crystal  space group  case  theory  remark  result  measured
nickel monoaluminide  #187  -  DFT (PBEsol)  -  volume 12.2 Å³/atom  NiAl (Pm-3m): volume = 11.96 Å³/atom (diffraction)
ZnCdO2  #156  +2% (0001) biaxial strain, out-of-plane dimension fixed  DFT (PBEsol)  -  strain energy per atom 7.448 meV atom⁻¹; average in-plane stress (tensile positive) 4.365 GPa  -
AlB3N4  #44  -  DFT-LDA  -  effective mass of electrons 0.53 m0  -
SnPtS2Se2  Pm  at 8 GPa  PET-OMat-S+D3(BJ) (machine-learned potential)  without LO-TO splitting  top zone-centre optical mode 344 cm^-1  -
Ge3SiO8  C2/m  +2% uniaxial strain along [001], other dimensions held  HSE06@PBE  -  calculated smallest valence-to-conduction band gap at the same k-point 4.063 eV  -
MoPAs  #36  uniaxial [100] strain of +1.2%  PET-OMAD-S (machine-learned potential)  -  volume 15.5 Å³/atom  -
Ni3RuN  #12  -  HSE06 hybrid DFT  -  calculated band gap 0.00 eV  -
cadmium iodide  -  2D sheet  vdW-DF-C09  -  ionisation energy 5.81 eV  -
TaLaBa2O6  #148  (0001) in-plane biaxial strain of +1.5%  r2SCAN meta-GGA  doubtful  orientationally averaged effective hole mass (harmonic average) 2.431 m0  -
Sn2Ni9Sb  #139  -  DFT-LDA  doubtful: the average over energy may be far from the value at the Fermi level itself, and can even change the other way  density of states within about 0.4 eV of the Fermi energy 0.897 states/eV per atom  -
AgRb2I3  #164  -  r2SCAN meta-GGA  -  ΔHf -1.31 eV per atom  -
Ti3SiO8  #12  (001) in-plane biaxial strain of -1%  GW (G₀W₀@PBE)  -  calculated band gap 2.95 eV  -
W3Mo  #225  +2% (001) biaxial strain, out-of-plane dimension fixed  DFT (PBE)  doubtful: the k-mesh, or the interpolation on it, may be too coarse  density of states within about 0.2 eV of the Fermi energy 0.524 states/eV per atom; average Fermi velocity 5.180 10⁵ m/s  -
Rh2FeCr  #139  -  DFT (PBEsol)  doubtful  ΔHf -0.05 eV per atom  -
Mg2SSe  #115  uniaxial [001] strain of -0.8%  r²SCAN+D3(BJ)  -  volume 24.0 Å³/atom  -
Ir3AgCu4Al8  Cm  -0.5% biaxial strain in the (100) plane  PET-OMAD-S (machine-learned potential)  -  strain energy per atom 0.581 meV atom⁻¹; average in-plane stress (tensile positive) -1.257 GPa  -